{"formula": "TbVO4", "sg": "I41/amd", "xc": "RPBE", "ΔH_f [eV/atom]": -2.91}
{"formula": "zircon-type YCrO4", "xc": "BEEF-vdW", "incompressibility [GPa]": 119, "expt.": "bulk modulus = 136 GPa (zircon, powder, 300 K, high-pressure XRD)"}
{"formula": "Tl2SnS3", "sg": "C2/m, No. 12", "xc": "PBE+D3", "remark": "D3 may have made this false", "mean atomic volume [Å³/atom]": 28.1, "expt.": "volume = 27.15 Å³/atom (diffraction)"}
{"formula": "wurtzite CdSe", "xc": "B3LYP", "mean atomic volume [Å³/atom]": 30.4, "expt.": "volume = 28.05 Å³/atom (diffraction)"}
{"formula": "gamma'-MoC", "sg": "P63/mmc", "xc": "r2SCAN", "incompressibility [GPa]": 349}
{"formula": "CaFeSi2O6", "sg": "C2/c", "xc": "BLYP, Reuss's bound, as under hydrostatic pressure", "incompressibility [GPa]": 88, "expt.": "bulk modulus = 120 GPa (hedenbergite)"}
{"formula": "Ba4Ag3Ge20", "sg": "Pm-3n", "xc": "PBEsol", "ΔH_f [eV/atom]": -0.30}
{"formula": "L10 PtHg", "xc": "PBE", "ΔH_f [eV/atom]": 0.04}
{"formula": "MnB4", "sg": "P21/c", "xc": "optB88-vdW", "incompressibility [GPa]": 265, "expt.": "bulk modulus = 254 GPa (monoclinic, Peierls-distorted, synchrotron powder X-ray diffraction in diamond anvil cell)"}
{"formula": "rock-salt VO", "sg": "Fm-3m", "xc": "vdW-DF-cx", "ΔH_f [eV/atom]": -1.79, "expt.": "formation enthalpy = -432 kJ/mol (face-centred cubic, NaCl type, 298 K)"}
{"formula": "MgCr2O4", "sg": "Fd-3m", "xc": "r2SCAN", "mean atomic volume [Å³/atom]": 10.3, "expt.": "volume = 10.33 Å³/atom (diffraction)"}
{"formula": "Ti2AlN MAX phase", "xc": "rVV10", "incompressibility [GPa]": 156, "expt.": "bulk modulus = 176.3 GPa (ultrasonic pulse echo)"}
{"formula": "thenardite-type Ag2SO4", "xc": "HSEsol", "mean atomic volume [Å³/atom]": 13.4, "expt.": "volume = 13.40 Å³/atom (diffraction)"}
{"formula": "C40 CrSi2", "xc": "r2SCAN+rVV10", "mean atomic volume [Å³/atom]": 11.5, "expt.": "volume = 12.02 Å³/atom (diffraction)"}
{"formula": "HgTe", "sg": "F-43m", "xc": "BEEF-vdW", "ΔH_f [eV/atom]": -0.03, "expt.": "formation enthalpy = -7.6 kcal/mol, or -0.165 eV/atom (298 K)"}
{"formula": "MgCu2-type ZrZn2", "xc": "r2SCAN", "magnetization M [Bohr magnetons per atom]": 0.38, "expt.": "saturation moment per atom = 0.0567 μB (cubic Laves C15, extrapolated to zero temperature and zero field)"}